1. V2TiO4 (#227), transition: Néel: HSE06 fit to orders Curie–Weiss temperature ΘCW from a spin-model fit to HSE06 energies of magnetic orders -1301 K
2. V3K2O8 fresnoite, transition: Curie: HSE06 fit to orders Curie–Weiss temperature ΘCW from a spin-model fit to HSE06 energies of magnetic orders -3 K [experiment: Curie-Weiss temperature = -17 K (along c, from the ⁵¹V NMR shift, on a single crystal)]